DFT results

Compound & Space group & System & Functional & Remark & Result & measured \\
\hline
orthorhombic indium monoselenide & Pnnm, #58 & - & WC & doubtful: it relaxed to a cell whose proportions differ from the given one's by over 8% & cell volume per atom 25.8 Å3/atom & - \\
Pb2Cd2S3Te & Pm & +4.5% uniaxial strain along [010] & HISS & - & calculated electronic band gap 1.98 eV & - \\
tetragonal Ag1 B1 S2 & I-42d, #122 & biaxial ε∥ = -3%, (001) plane & PET-OMat-S+D3(BJ) (machine-learned potential) & - & total energy per atom referenced to zero strain 11.30 meV/atom; mean in-plane stress (negative in compression) -4.045 GPa & - \\
orthorhombic Al6 N1 P5 & Pmm2, #25 & - & GFN1-xTB (tight binding) & without LO-TO splitting & maximum zone-center phonon frequency (no LO-TO splitting) 464 cm^-1 & - \\
orthorhombic Pt2 Ta1 & Immm, #71 & at 6 GPa & DFT-r2SCAN & - & density of states within about 0.2 eV of the Fermi energy 0.480 states/eV per atom; avg. Fermi velocity vF 6.550 10⁵ m/s & - \\
orthorhombic Ba1 Ca2 O3 & Immm, #71 & - & DFT (LDA) & - & E_form -3.07 eV/atom & - \\
rhombohedral Mg3 Rh4 Ta1 & R-3m, #166 & - & PET-MAD-S 1.6 (machine-learned potential) & without LO-TO splitting & maximum zone-center phonon frequency (no LO-TO splitting) 311 cm^-1 & - \\
monoclinic Be1 Br1 Cl2 Cs1 & Cc, #9 & - & DFT-PBEsol & - & E_form -1.69 eV/atom & - \\
tetragonal perovskite BTO & - & - & SOGGA & - & calculated smallest direct gap 2.129 eV & smallest direct gap 3.13 eV (tetragonal, single crystal, 298 K, from k^2 extrapolation, optical absorption edge) \\
SrSiSn3 & Fmm2 & - & SOGGA11 & - & cell volume per atom 29.9 Å3/atom & - \\
TaZnPtNi & I-4m2 & - & PET-OMat-S (machine-learned potential) & - & E_form -0.36 eV/atom & - \\
hexagonal C1 N1 Nb1 Ti1 & P-6m2, #187 & - & DFT-PBEsol & - & elastic stiffness c33 641.7 GPa; elastic stiffness c44 154.9 GPa; Poisson's ratio (Voigt–Reuss–Hill average) 0.241; vL (polycrystal) 8.930 km s⁻¹; polycrystalline transverse sound velocity 5.216 km s⁻¹; Debye temperature ΘD from the average sound velocity 784.1 K & C1 N1 Nb1 Ti1 (alloy, Fm-3m): Poisson's ratio 0.22 (sound velocity) \\
rhombohedral La1 S1 Se1 Y1 & R3m, #160 & - & DFT-PBEsol & - & density of states within about 0.2 eV of the Fermi energy 0.459 states/eV per atom; avg. Fermi velocity vF 5.014 10⁵ m/s; G_VRH 40.74 GPa; isotropic Young's modulus in the Voigt–Reuss–Hill (VRH) scheme 105.7 GPa; elastic stiffness c11 137.2 GPa; elastic stiffness c12 43.91 GPa & - \\
rhombohedral Co3 Ga1 Mg2 & R-3m, #166 & biaxial ε∥ = -1%, (0001) plane & DFT-HSE06 & doubtful & total energy per atom referenced to zero strain 2.199 meV/atom; mean in-plane stress (negative in compression) -2.455 GPa & - \\
orthorhombic Mo1 Nb5 & Cmmm, #65 & - & DFT-PBEsol & - & cell volume per atom 17.1 Å3/atom & - \\
TaNbO2Br4I2 & Cm & +0.8% uniaxial strain along [001] & r²SCAN+D3(BJ) & - & longest center-to-vertex distance in the Br coordination polyhedron 2.445 Å; average Poisson strain -0.161 % & - \\
monoclinic Br1 C3 N1 & P21/m, #11 & at 1 GPa & HSE06+D3 & - & longest center-to-vertex distance in the C coordination polyhedron 1.355 Å; ΔV/V0 -10.49 % & - \\
RbLiO & P4/nmm & on the lattice of KLiO & WC & - & calculated electronic band gap 3.19 eV & - \\
tetragonal Ag5 Ga1 Zr1 & P4/mmm, #123 & - & DFT-r2SCAN & - & density 8.734 g/cc; mean nearest-neighbour distance 2.739 Å; unit-cell parameter a 4.330 Å; cell parameter along the c axis 7.100 Å; d_avg (Ag site to first-shell neighbours) 2.960 Å & - \\
Na2PbSnCl6 & R3 & -3% uniaxial strain along [0001], other dimensions held & PBE0 & - & calculated electronic band gap 5.00 eV & - \\
Be2Sn2PAs3 & C2 & +3% biaxial strain in the (001) plane, other dimensions held & DSH & - & calculated electronic band gap 1.42 eV & - \\
cubic Au1 Ba1 Ca1 P1 & F-43m, #216 & - & PBEsol0 & - & calculated smallest direct gap 1.875 eV & - \\
orthorhombic F7 K1 Lu2 & Cmmm, #65 & - & DFT-r2SCAN & - & orientationally averaged electronic relative permittivity εr,∞ 2.113; n_avg (long-wavelength limit, mean over directions) 1.454 & - \\
La2InNiB2N2 & P-4m2 & - & SevenNet-0 (machine-learned potential) & - & lowest zone-centre optic mode frequency (negative when imaginary) 68.02 cm^-1 & - \\